Compound & Symmetry & System & measured & Functional & Remark & Result \\
\hline
CoPS$_3$ & C2/m & - & - & PBE+D3 & in its own antiferromagnetic order & net magnetization 0.00 μB per atom \\
NaClO$_3$ & P2$_1$3 & - & volume = 14.05 Å³/atom (diffraction) & r2SCAN+rVV10 & - & mean atomic volume 13.6 Å³/atom \\
LuMnO3 & P63cm & - & - & LDA & - & modulus of elasticity in shear (isotropic) 81.1 GPa; isotropic Young's modulus 213 GPa; isotropic Poisson's ratio 0.312; elastic constant C$_{11}$ 252 GPa; elastic constant C$_{12}$ 131 GPa; elastic constant C$_{13}$ 144 GPa \\
BaSnS$_2$ & P2$_1$/c & - & a = 6.092, b = 12.162, c = 6.246 Å (monoclinic, P21/c setting, powder XRD, on the paper's own axes) & revPBE+D3 & - & unit cell dimension a 6.088 angstrom; b-axis lattice constant 11.965 angstrom; length of lattice vector c 6.200 angstrom; angle β between lattice vectors a and c 97.57 deg \\
TmPO4 & I41/amd & - & a = 6.847, c = 5.994 Å (zircon) & vdW-DF3-opt2 & - & unit cell dimension a 6.812 angstrom; length of lattice vector c 5.975 angstrom \\
K2AgIn3Se6 & C2/c & - & - & r²SCAN & - & unit cell dimension a 11.778 angstrom; b-axis lattice constant 11.764 angstrom; length of lattice vector c 21.461 angstrom; angle β between lattice vectors a and c 98.11 deg \\
cubic PrH$_2$ & - & - & a = 5.515 Å & BLYP & - & unit cell dimension a 5.629 angstrom \\
HoFeO3 & Pnma & - & ordered moment = 4.6 μB (for Fe, 43 K) & PBE & 4f moments left out & spin moment per Fe atom 3.53 Bohr magnetons \\
marcasite-type FeSe2 & Pnnm & - & - & LAK & - & elastic constant C$_{33}$ 77.9 GPa; elastic constant C$_{44}$ 28.7 GPa; elastic constant C$_{66}$ 44.8 GPa \\
Cs2AgBiCl6 double perovskite & Fm-3m & - & - & r2SCAN+rVV10 & - & E$_f$ -1.65 eV/atom \\
auricupride (Cu$_3$Au) & - & - & - & r²SCAN & - & cohesive energy 3.81 eV/atom \\
Sr$_2$YTaO$_6$ & P2$_1$/c & - & Sr(Y0.5Ta0.5)O3 (alloy, perovskite): static permittivity = 28 (ceramic, microwave frequency) & PBE & - & static dielectric constant κ 31.2 \\
Ba$_2$YGaTe$_5$ & Cmc2$_1$ & - & volume = 34.73 Å³/atom (153 K, diffraction) & B3LYP & - & mean atomic volume 38.6 Å³/atom \\
1:2 ordered perovskite Ba$_3$MgTa$_2$O$_9$ & - & - & - & r2SCAN0 & - & calculated direct gap E$_g$^dir 6.22 eV \\
Bi$_3$(TeO$_6$)(BO$_3$) & P6$_3$ & - & - & RPBE & - & E$_f$ -1.29 eV/atom \\
zinc blende CuCl & F$\bar{4}$3m & - & bulk modulus = 38.1 GPa (powder, high-pressure neutron diffraction) & HSE06 & - & K$_0$ 46 GPa \\
rock salt YS & - & - & longitudinal speed of sound = 5794 m/s, or 5.794 km/s (NaCl type, polycrystal), transverse speed of sound = 3181 m/s (NaCl type, polycrystal), Debye temperature = 387 K (NaCl structure, from elastic constants, from measured elastic constants) & vdW-DF3-opt2 & - & longitudinal sound velocity 5.83 km s⁻¹; v$_T$ 3.09 km s⁻¹; T$_{Debye}$ 347 K \\
hexagonal MgB$_2$ & - & - & formation enthalpy = -55.66 kJ/mol (calorimetry) & LDA & - & E$_f$ -0.15 eV/atom \\
Co$_3$Al$_2$Si$_3$O$_{12}$ garnet & - & - & - & vdW-DF2 & - & E$_f$ -2.43 eV/atom \\
rock-salt LiBr & Fm-3m & on the r2SCAN structure & refractive index = 1.784 (cubic, at 589 nm) & PBEsol & on the structure from r²SCAN, of the electrons alone, at long wavelengths & refraction index 1.87; birefringence 0.000 \\
C15 CePt$_2$ & - & - & - & revTPSS & - & spin moment per Ce atom 0.79 Bohr magnetons \\
alpha-VIr & - & on the r2SCAN structure & - & RPA & - & E$_f$ -0.59 eV/atom \\
HfPtSn & F$\bar{4}$3m & - & volume = 20.94 Å³/atom (diffraction) & r2SCANh & - & mean atomic volume 21.2 Å³/atom \\
ZrIrSn & P$\bar{6}$2c & - & - & PBE & - & E$_f$ -0.75 eV/atom \\